Calculated properties

We ran HSE06+D3 on monoclinic BiSe2 (C2/m, No. 12) (uniaxial [010] strain of -3.6%, laterally clamped) and found that its calculated electronic band gap is 1.23 eV.

We ran r2SCAN on orthorhombic Pt4In3Sn (Fmmm, No. 69) (cell parameters taken from Pt4In3Ga) and found that its calculated electronic band gap is 0.00 eV.

We ran HSE06+D3 on trigonal HfZrTiSe6 (P312, No. 149) ((0001) in-plane biaxial strain of +0.5%) and found that its lattice constant a is 6.414 Å, its lattice constant c is 6.257 Å, its calculated density is 5.896 g/cm3, its ⟨dNN⟩ is 2.592 Å, its d_min(Zr–first shell) is 2.675 Å and its largest Zr–ligand distance in the first coordination shell is 2.675 Å.

We ran r2SCAN on MoCo3 (P-6m2) and found that its electronic density of states near the Fermi level (within about 0.2 eV) is 0.961 states/eV per atom, its ⟨vF⟩ is 3.285 10⁵ m/s, its spin polarisation of the electronic states near the Fermi level is -45.14 % and its largest atomic spin magnetic moment is 1.935 μB.

We ran PBEsol on tetragonal FePt3Pd12 (P4/mmm, No. 123) (cell parameters taken from FePt3Ni12) (remark: doubtful) and found that its electronic density of states near the Fermi level (within about 0.4 eV) is 1.111 states/eV per atom and its largest atomic spin magnetic moment is 2.800 μB.

We ran PBEsol on rhombohedral InSb (R3m, No. 160) (cell parameters taken from BiSb) and found that its incompressibility is 23 GPa. Experimentally, unstrained InSb (zincblende, F-43m) has a bulk modulus of 47 GPa.

We ran r2SCAN on Ti3MoGa2 (Cmmm) and found that its Debye temperature ΘD from the average sound velocity is 437.0 K.

When C32H34N2O2S2 (P-1) (at 3 GPa) is calculated with r2SCAN+D3(BJ) (remark: without LO-TO splitting), the highest Γ-point phonon frequency is 3261 1/cm.

When triclinic C20Cl14N4 (P-1, No. 2) (pressurized to 3 GPa) is calculated with r2SCAN+D3(BJ), the mean atomic volume is 14.6 Å³ per atom.

We ran HSE06 on a two-dimensional structure of TiS2 and found that its E_vac − E_VBM is 6.25 eV.

We ran r2SCAN+rVV10 on MoW3Te8 (Imm2) and found that its largest W–ligand distance in the first coordination shell is 2.727 Å.

When orthorhombic Zr2CrHf2Mn (Cmcm, No. 63) is calculated with PBEsol, the min. optical phonon freq. at Γ (imag. as negative) is -89.38 1/cm.

When cubic TiGa7 (Fm-3m, No. 225) ((001) in-plane biaxial strain of -1%) is calculated with MS-B86bl, the electronic density of states near the Fermi level (within about 0.2 eV) is 0.508 states/eV per atom.

We ran PBEsol on rhombohedral ZrRh4Ga3 (R-3m, No. 166) ((0001) in-plane biaxial strain of +1%) and found that its calculated electronic band gap is 0.00 eV.

We ran HSE06+D3 on HP1-SiS2 and found that its calculated Eg (direct) is 4.534 eV and its mh* (harmonic average over directions) is 1.569 m0.

We ran MACE-MPA-0 (machine-learned potential) on Ti4GaC2S (P-6m2) and found that its E_f is -1.03 eV atom⁻¹.

When monoclinic SrAg2Te2 (C2/c, No. 15) is calculated with PBEsol, the E_f is -0.63 eV atom⁻¹.

We ran optB88-vdW on rhombohedral Mo3Pt2Cu3 (R32, No. 155) and found that its electronic density of states near the Fermi level (within about 0.2 eV) is 0.563 states/eV per atom.

We ran r2SCAN+rVV10 on tetragonal Co2As (I4/mmm, No. 139) and found that its mean atomic volume is 12.5 Å³ per atom. Experimentally, Co2As (P-62m) has a volume of 12.40 Å³/atom (diffraction).

When monoclinic Bi3RuFe2O9 (C2/m, No. 12) is calculated with HSE06, the largest atomic spin magnetic moment is 4.197 μB.

When orthorhombic CClN (Pmmn, No. 59) is calculated with r2SCAN-L, the calculated Eg (direct) is 5.806 eV.

When Pt2NiAl3 (P-4m2) (at 16 GPa) is calculated with PBEsol, the electronic density of states near the Fermi level (within about 0.2 eV) is 0.460 states/eV per atom.

When BiAuF6 (Fm-3m) is calculated with LDA, the calculated electronic band gap is 0.00 eV.

When alpha-Ga4GeO8 (C2/m, No. 12) (uniaxial [010] strain of +3%, laterally clamped) is calculated with r2SCAN, the ⟨dNN⟩ is 1.870 Å, the d_min(O–first shell) is 1.843 Å and the largest O–ligand distance in the first coordination shell is 2.081 Å.